Calculated properties

We ran PET-OMat-S (machine-learned potential) on Sr2La2NiW2O12 (space group R-3m) and found that its minimum optical phonon frequency ω_min at the Γ point (imaginary modes negative) is -184.9 cm^-1.
We ran r2SCAN on MoFeIrSi (space group R3m) and found that its density of states within about 0.4 eV of the Fermi energy is 0.502 states/eV per atom and its highest spin moment of any atom is 2.869 μB.
When Cr4CoNiB4 (space group Pmmm) (+1% biaxial strain in the (100) plane) is calculated with r2SCAN, the cell parameter a is 2.989 Å, the lattice constant b is 4.393 Å, the unit-cell parameter c is 6.653 Å, the mass density is 7.009 g/cc, the average nearest-neighbour interatomic distance is 1.967 Å and the shortest center-to-vertex distance in the Co coordination polyhedron is 1.994 Å.
We ran PET-OMat-S (machine-learned potential) on CaLaGdCu6 (space group P6/mmm) and found that its formation enthalpy is -0.19 eV/atom.
When Nb2MoPt (space group P4/mmm) is calculated with PET-MAD-S 1.6 (machine-learned potential), the formation enthalpy is -0.38 eV/atom.
When CsMnOsO6 (space group P-31m) is calculated with PBEsol, the average volume per atom is 16.2 Å3/atom.
When VMo8 (space group I4/mmm) (+0.8% biaxial strain in the (001) plane) is calculated with r2SCAN, the density of states within about 0.2 eV of the Fermi energy is 0.520 states/eV per atom, the energy difference ΔE with respect to the unstrained lattice is 3.204 meV atom⁻¹ and the average in-plane stress (σ_xx + σ_yy)/2 (tensile > 0) is 4.134 GPa.
When Hf5Ga2C3 (space group R-3m) (-0.8% biaxial strain in the (10-10) plane) is calculated with r2SCAN, the density of states within about 0.2 eV of the Fermi energy is 0.242 states/eV per atom, the energy difference ΔE with respect to the unstrained lattice is 2.350 meV atom⁻¹ and the average in-plane stress (σ_xx + σ_yy)/2 (tensile > 0) is -2.982 GPa.
When Mg2SbPO6 (space group Cmcm) is calculated with r2SCAN, the electron effective mass is 0.88 m0.
When Au6NiBi (space group P4/mmm) (on the lattice of Pd6NiBi) is calculated with HSE03, the calculated band gap is 0.00 eV.
We ran PBEsol on V4PbSiN2 (space group P2/m) and found that its formation enthalpy is -0.64 eV/atom.
When ZrV2C (space group Cmcm) is calculated with r2SCAN, the density of states within about 0.2 eV of the Fermi energy is 0.692 states/eV per atom.
We ran WC on RuNi3 (space group Pm-3m) and found that its Voigt-Reuss-Hill Poisson ratio ν_VRH is 0.323, its longitudinal wave velocity of the polycrystalline aggregate is 6.178 km/s, its shear sound speed (polycrystalline) is 3.161 km/s and its Θ_D (elastic) is 471.3 K.
When TaCoRu (space group P6_3/mmc) is calculated with vdW-DF, the density of states within about 0.2 eV of the Fermi energy is 0.692 states/eV per atom.
When TiGeSe (space group P4/nmm) (on the lattice of HfGeSe) is calculated with PBEsol, the calculated band gap is 0.00 eV.
When CuGaSi2O6 (space group R3) (+2% biaxial strain in the (0001) plane) is calculated with LDA, the energy difference ΔE with respect to the unstrained lattice is 11.10 meV atom⁻¹ and the average in-plane stress (σ_xx + σ_yy)/2 (tensile > 0) is 10.38 GPa.
When KNbO3 (Amm2) is measured, the volume is 12.94 Å³/atom (diffraction). We ran PBEsol on KNbO3 (space group Amm2) and found that its average volume per atom is 12.8 Å3/atom.
We ran PBEsol on BiAlPAs (space group Pmm2) and found that its average volume per atom is 26.8 Å3/atom.
When Sn3PbO8 (space group Pm) is calculated with CAM-B3LYP, the calculated minimum vertical band gap is 4.906 eV and the median ħω of optical transitions is 12.66 eV.
When delafossite copper indium oxide (+1.12% shear strain between [0001] and [11-20]) is calculated with PBEsol+D3 (remark: doubtful: the gap is so narrow that the bands may be inverted), the electron effective mass is 0.44 m0.
When Hf3SSe5 (space group P31m) is calculated with MACE-MPA-0+D3(BJ) (machine-learned potential), the average volume per atom is 23.4 Å3/atom.
We ran r2SCAN on FeNi2Al4 (space group I4/mmm) and found that its net spin moment is 0.21 μB per atom.
When BaSrTl4S4 (space group P2/m) is calculated with N12 (remark: doubtful), the electron effective mass is 0.37 m0.
We ran HSE06 on AuCu2Al (space group F-43m) and found that its density of states within about 0.2 eV of the Fermi energy is 0.211 states/eV per atom and its Fermi velocity averaged over the Fermi surface is 15.16 10⁵ m/s.
When K3MnO4 (space group I-42m) is calculated with PBEsol+U, the calculated band gap is 2.12 eV.
When Hf4NbGa3 (space group I4/mmm) is calculated with r2SCAN, the reflectance R at λ = 589 nm is 59.91 %, the RI at 589 nm is 4.117, the optical constant k at λ = 589 nm is 3.858, the RI at 193 nm is 1.347 and the optical constant k at λ = 193 nm is 2.191.
We ran r2SCAN on Nb2NiBi (space group P2_1/m) (+1% biaxial strain in the (010) plane) and found that its average volume per atom is 18.4 Å3/atom.
When CdScAu (space group P-62m) is calculated with r2SCAN, the calculated band gap is 0.00 eV.
We ran M06-SX on La2P4O8BrCl (space group I4/mmm) and found that its calculated minimum vertical band gap is 1.389 eV.
When SbAlCl6 (space group C2/m) (-1% biaxial strain in the (010) plane) is calculated with r2SCAN50, the calculated minimum vertical band gap is 7.133 eV.
We ran WC on Ca2IrGaO6 (space group C2/m) and found that its net spin moment is 0.17 μB per atom.
When C12H8O4S4 (space group C222_1) (-2.4% biaxial strain in the (001) plane) is calculated with HSE06+D3(BJ), the calculated minimum vertical band gap is 2.518 eV.